{"compound": "ordered Sn0.1Si0.4Ge0.5", "space_group": "Imm2, #44", "system": "+1% (001) biaxial strain", "method": "r2SCAN meta-GGA", "calculated minimum direct band gap [eV]": 0.527}
{"compound": "Al2GaInSe6", "space_group": "Pm, #6", "system": "+4.5% [001]/[010] shear strain", "method": "PBE0@PBE", "calculated minimum direct band gap [eV]": 2.461}
{"compound": "TiO2", "space_group": "Fd-3m", "system": "+2.25% biaxial strain in the (001) plane, other dimensions held", "method": "HSE06 hybrid DFT", "calculated minimum direct band gap [eV]": 4.778, "expt.": "unstrained TiO2 (anatase, I41/amd): smallest direct gap 3.98 eV (experiment quoted from earlier work)"}
{"compound": "Ga3As2Sb", "space_group": "Imm2", "system": "-0.75% biaxial strain in the (001) plane", "method": "HSE06@PBE", "calculated minimum direct band gap [eV]": 0.831}
{"compound": "O5TaV", "space_group": "P21/m, #11", "system": "under an applied pressure of 5 GPa", "method": "r²SCANh", "calculated minimum direct band gap [eV]": 2.849}
{"compound": "Bi2GaO6Sc", "space_group": "R3, #146", "system": "-1.5% uniaxial deformation along [0001]", "method": "B3LYP", "calculated minimum direct band gap [eV]": 4.770}
{"compound": "ordered CdS0.5Te0.5", "space_group": "P3m1, #156", "system": "+3% (0001) biaxial strain", "method": "B3LYP", "calculated minimum direct band gap [eV]": 1.185}
{"compound": "Al3As2P", "space_group": "I-4m2, #119", "system": "+0.75% uniaxial deformation along [100]", "method": "HSE06@PBE", "calculated minimum direct band gap [eV]": 2.461}
{"compound": "GaS", "system": "sheet, +2.4% biaxial strain in its plane", "method": "RPBE", "calculated minimum direct band gap [eV]": 1.635}
{"compound": "PAsO4", "space_group": "Pnma", "system": "-2% biaxial strain in the (100) plane", "method": "DFT-LDA", "calculated minimum direct band gap [eV]": 4.898}
{"compound": "Mg2SnSiO6", "space_group": "R3", "method": "HSEsol", "calculated minimum direct band gap [eV]": 5.060}
{"compound": "ordered Ge0.125Si0.875", "space_group": "P-43m, #215", "system": "-1.2% (001) biaxial strain", "method": "GW (G₀W₀@PBE)", "calculated minimum direct band gap [eV]": 0.778}